With HSE06+D3(BJ), we obtain for Al2Se5 in C2/m a frequency of the lowest Γ-point optical mode (negative values denote imaginary frequencies) of -97.91 cm-1.

With PBEsol, we obtain for chalcopyrite CuGaSe2 (remark: without LO-TO splitting) a highest Γ-point phonon frequency of 243 cm-1. Experimentally, CuGaSe2 (I-42d) has a highest zone-centre phonon of 257 cm⁻¹ (polarised infrared reflectivity).

With HSE06, we obtain for InAl3P3Sb in P3m1 (on the lattice of InAl3P3As) a calculated bandgap energy of 0.9 eV.

With PBEsol, we obtain for KNa2Au3Sb2 in R-3m an arithmetic mean of the Voigt and Reuss shear moduli of 15.97 GPa, a VRH Young's modulus of 40.73 GPa, an elastic modulus C11 of 52.56 GPa, an elastic modulus C12 of 24.14 GPa, an elastic modulus C13 of 18.53 GPa and an elastic modulus C33 of 45.96 GPa.

Calculations on CuGaSeS in Cc with HSE06 yield an average distance from Se to its 4 nearest neighbors of 2.434 Å and an average distance from S to its 4 nearest neighbors of 2.311 Å.

With SevenNet-l3i5 (machine-learned potential), we obtain for CsTaO3 in Cmmm an enthalpy of formation of -2.4 eV/atom.

Calculations on cubic CaSiO3 perovskite with PBEsol yield an ε_∞ (isotropic average) of 3.844, a directionally averaged long-wavelength refractive index of 1.961 and a double refraction (n_e − n_o) of 0.000. Experiment gives CaSiO3 (amorphous) a refractive index of 1.628 (at 589 nm, glass). Experiment gives CaSiO3 (wollastonite, P-1) a size of the birefringence of 0.0135 (single crystal, average value for the natural mineral).

With ωB97X, we obtain for Al3BP3As in Pmm2 (biaxially strained by -0.5% in the (001) plane) a calculated bandgap energy of 5.9 eV.

With PET-OMAD-S (machine-learned potential), we obtain for Al6PAs4Sb in P3m1 a compression modulus of 66 GPa.

With PBEsol, we obtain for ordered In2Al0.5Ga0.5N2Sb in P1 an enthalpy of formation of -0.1 eV/atom.

Calculations on Ca2PtP in Amm2 with HSE06 yield a frequency of the lowest Γ-point optical mode (negative values denote imaginary frequencies) of 70.64 cm-1.

With r2SCAN, we obtain for HfMgB4 in P6/mmm (periodic 1/1 multilayer) a DOS near E_F (about ±0.4 eV) of 0.126 states/eV per atom, a direction-averaged Drude plasma frequency of 4.871 eV, an in-plane Drude plasma frequency of 4.574 eV, a Drude plasma energy ħω_p along the c axis of 5.417 eV, a mean ρ_0 × λ over crystal directions of 18.82 10⁻¹⁶ Ω m² and a ρλ figure of merit for basal-plane transport of 21.20 10⁻¹⁶ Ω m².

Calculations on LaRh2Si2N in I4/mmm (biaxially strained by +4.5% in the (100) plane) with OFR2 yield a calculated bandgap energy of 0.0 eV.

With HSE06, we obtain for ScZrAl in P4/nmm a DOS near E_F (about ±0.2 eV) of 0.625 states/eV per atom.

With MS-PBEl, we obtain for Mo2NbIr in P42/mmc (remark: doubtful: it includes the strain energy of another functional's geometry) an enthalpy of formation of -0.2 eV/atom.

With r2SCAN-L, we obtain for SiS2 in P3221 (external pressure of 3 GPa) a volume per atom of 20 A^3/atom. Experiment gives SiS2 (I-42d) at ambient pressure a volume of 21.34 Å³/atom (diffraction).

With HSE06+D3(BJ), we obtain for Hf3S4Se2 in P3m1 a calculated bandgap energy of 1.2 eV.

With r2SCAN, we obtain for Zr2NbC in P-6m2 a volume per atom of 18 A^3/atom.

Calculations on BaCaBiTaO6 in R3 with r2SCAN (remark: doubtful: two programs disagree under PBEsol) yield a hole effective mass m_h* harmonically averaged over directions of 1.053 m_0.

With r2SCAN, we obtain for HfMo2VC4 in I4/mmm (in the HfNb2VC4 lattice) a DOS near E_F (about ±0.2 eV) of 0.559 states/eV per atom.

With PBEsol, we obtain for GeTiO4 in P2/c (in the GeSiO4 lattice) a calculated bandgap energy of 2.6 eV.

With HSE06, we obtain for Cu5Al in F-43m a compression modulus of 116 GPa.

With AM05, we obtain for ZnO (+1.5% [0001]/[11-20] shear strain) a calculated bandgap energy of 0.7 eV. Experiment gives unstrained ZnO (hexagonal, P63mc) a band gap of 3.3 eV.

With PBEsol+DMFT, we obtain for RuIr7 in Fm-3m a calculated bandgap energy of 0.0 eV.

With optB86b-vdW, we obtain for B5P2AsSb2 in C2 a volume per atom of 14 A^3/atom.

Calculations on Ca2AgZn3 in R-3m with r2SCAN yield a c-axis resistivity–mean free path product of 15.94 10⁻¹⁶ Ω m².

With r2SCAN, we obtain for SrBeSbH in P3m1 (+3% uniaxial strain along [0001]) a frequency of the lowest Γ-point optical mode (negative values denote imaginary frequencies) of 115.0 cm-1.

Calculations on Ir2CoCuAl4 in C222 with r2SCAN (remark: without LO-TO splitting) yield a highest Γ-point phonon frequency of 499 cm-1.

With TM, we obtain for CdBi3N in Pm-3m an enthalpy of formation of 0.4 eV/atom.

Calculations on WMoIrCo in Pmmm ((001)-plane biaxial strain: +2.4%, cell clamped out of plane) with PBEsol (remark: without LO-TO splitting) yield a highest Γ-point phonon frequency of 200 cm-1.

Calculations on TiPt3S3Se5 in Pm with rVV10 yield a DOS near E_F (about ±0.4 eV) of 0.296 states/eV per atom.

Calculations on NiGaP in F-43m with MACE-MPA-0 (machine-learned potential) yield an arithmetic mean of the Voigt and Reuss shear moduli of 22.67 GPa, a VRH Young's modulus of 63.18 GPa, an elastic modulus C11 of 128.6 GPa, an elastic modulus C12 of 84.00 GPa, an elastic modulus C44 of 22.91 GPa and a ν (Hill average) of 0.394.